First-principles data

Task: estimate the r²SCAN result for rhombohedral Laves phase Sm<sub>2</sub>Rh<sub>3</sub>Ga (remark: 4f levels left out).
Answer: calculated electronic band gap 0.00 eV

Q: What does r²SCAN give for TiCuAl (space group P6<sub>3</sub>/mmc)?
A: The largest site-resolved magnetic moment is 0.51 μ_B, the magnetisation μ<sub>0M</sub> is 0.00 T, the magnitude of the spin polarization at the Fermi level is 0.0 % and the magnetic energy difference ΔE = E<sub>other</sub> − E<sub>FM</sub> (lowest-energy other order) is -5 meV per magnetic atom.

Q: What does HSE06 give for KCaLaWO<sub>6</sub> (space group F-43m)?
A: The calculated direct band gap is 4.11 eV.

Task: estimate the r²SCAN result for gamma-elemental iron.
Answer: total magnetic moment per atom 2.81 μB per atom
Measurements on Fe (fcc, Fm-3m) find a saturation moment per atom of 2.5 μB (film, metastable fcc, epitaxial, high-spin, lattice constant 3.65 A).

Task: estimate the rev-vdW-DF2 result for AcTe<sub>2</sub>S (space group Cmcm).
Answer: V/N 30.1 Å^3/atom

Q: What does rev-vdW-DF2 give for mercury monoxide (HgO) (space group Ama2)?
A: The formation energy is -0.36 eV/atom.
In the lab, HgO (red, Pnma) shows a formation enthalpy of -90.8 kJ/mol (298.15 K).

Q: What does r²SCAN give for NbGaSi (space group P3<sub>2</sub>12)?
A: The modulus of rigidity is 95.9 GPa and the E-modulus is 239 GPa.

Q: What does r²SCAN give for ScFeRhGe (space group F-43m) (spin polarization neglected)?
A: The V/N is 13.8 Å^3/atom.

Task: estimate the HSE06 result for UNI (space group P4/nmm).
Answer: calculated electronic band gap 0.85 eV

Q: What does r²SCAN give for Th<sub>3</sub>UO<sub>8</sub> (space group R-3m)?
A: The formation energy is -4.06 eV/atom.

Q: What does HSE06 give for RbBiF6 (space group R-3)?
A: The calculated direct band gap is 5.57 eV, the density is 4.61 g/cm3 and the energy relative to the most stable decomposition products is -154 meV/atom.

Task: estimate the PBE result for BaYCuTe<sub>3</sub> (space group Cmcm).
Answer: total magnetic moment per atom 0.00 μB per atom

Task: estimate the r²SCAN result for rhombohedral ferric fluoride.
Answer: V/N 12.8 Å^3/atom
As measured, it has a volume of 12.98 Å³/atom (diffraction).

Q: What does r2SCAN+U+rVV10 give for α-diiron trioxide (space group R-3c)?
A: The largest site-resolved magnetic moment is 3.88 μ_B, the magnetisation μ<sub>0M</sub> is 0.00 T and the magnetic energy difference ΔE = E<sub>other</sub> − E<sub>FM</sub> (lowest-energy other order) is -260 meV per magnetic atom.
When it is measured, the ordered moment is 4.9 μB (α, for Fe, 4.2 K) and the saturation magnetisation is 0.00314 T (hematite (α), approximate, weak ferromagnetism).

Q: What does r2SCANh give for Pb<sub>2</sub>ZnTeO<sub>6</sub> (space group R3)?
A: The calculated electronic band gap is 2.82 eV.

Task: estimate the PBE result for Co2Ge (space group Pnma).
Answer: V/N 11.6 Å^3/atom

Q: What does r2SCAN+rVV10 give for Mn<sub>2</sub>O(PO<sub>4</sub>) (space group C2/c)?
A: The largest site-resolved magnetic moment is 4.12 μ_B, the magnetisation μ<sub>0M</sub> is 0.00 T and the magnetic energy difference ΔE = E<sub>other</sub> − E<sub>FM</sub> (lowest-energy other order) is -57 meV per magnetic atom.

Q: What does PBE give for LaCo<sub>2</sub>Sb<sub>2</sub> (space group P4/nmm)?
A: The total magnetic moment per atom is 0.15 μB per atom.

Q: What does r2SCANh give for WMoF<sub>6</sub> (space group P4/mmm)?
A: The total magnetic moment per atom is 0.00 μB per atom.

Task: estimate the r²SCAN result for VIBr (space group Pna2<sub>1</sub>).
Answer: total magnetic moment per atom 1.00 μB per atom

Q: What does r²SCAN give for iron titanium trioxide (FeTiO<sub>3</sub>) (space group R3c) (remark: the magnetic order is undecided)?
A: The total magnetic moment per atom is 0.00 μB per atom.

Task: estimate the HSE06 result for Li<sub>2</sub>CdSiS<sub>4</sub> (space group Pmn2<sub>1</sub>).
Answer: total magnetic moment per atom 0.00 μB per atom

Q: What does PBE give for Hf<sub>2</sub>TiVMo<sub>2</sub> (space group P222<sub>1</sub>)?
A: The bulk elastic modulus is 156 GPa.

Task: estimate the r²SCAN result for Li2Si2O5 (space group Ccc2).
Answer: density 2.46 g/cm3, energy relative to the most stable decomposition products -2 meV/atom and crystal binding energy relative to isolated atoms 5.80 eV/atom
Experimentally, it has a density of 2.454 g/cm³ (orthorhombic).

Q: What does r2SCAN+U give for Fe<sub>7</sub>O<sub>9</sub> (space group C2/m)?
A: The total magnetic moment per atom is 0.00 μB per atom.

Task: estimate the r²SCAN result for TaVCoB5 (space group Amm2).
Answer: formation energy -0.62 eV/atom

Task: estimate the HSE06 result for K<sub>2</sub>AsO<sub>2</sub>(N<sub>3</sub>) (space group Ama2).
Answer: calculated electronic band gap 4.27 eV

Q: What does rev-vdW-DF2 give for S<sub>5</sub>O<sub>4</sub> (space group P1)?
A: The total magnetic moment per atom is 0.00 μB per atom.

Q: What does HSE06 give for CuHS (space group P2<sub>1</sub>2<sub>1</sub>2<sub>1</sub>)?
A: The electronic band gap at the HSE06 level is 3.01 eV.

Q: What does HSE06 give for RbPaO3 (space group Pm-3m)?
A: The calculated direct band gap is 5.23 eV.

Q: What does r²SCAN give for SrCa<sub>4</sub>La<sub>2</sub>Hg (space group P4/mmm)?
A: The density is 3.71 g/cm3, the energy relative to the most stable decomposition products is 45 meV/atom, the crystal binding energy relative to isolated atoms is 2.43 eV/atom and the Fermi-level density of states is 0.87 per eV per atom.

Q: What does r²SCAN give for Na<sub>2</sub>Pt<sub>9</sub>Tl<sub>8</sub> (space group P6/mmm)?
A: The formation energy is -0.17 eV/atom.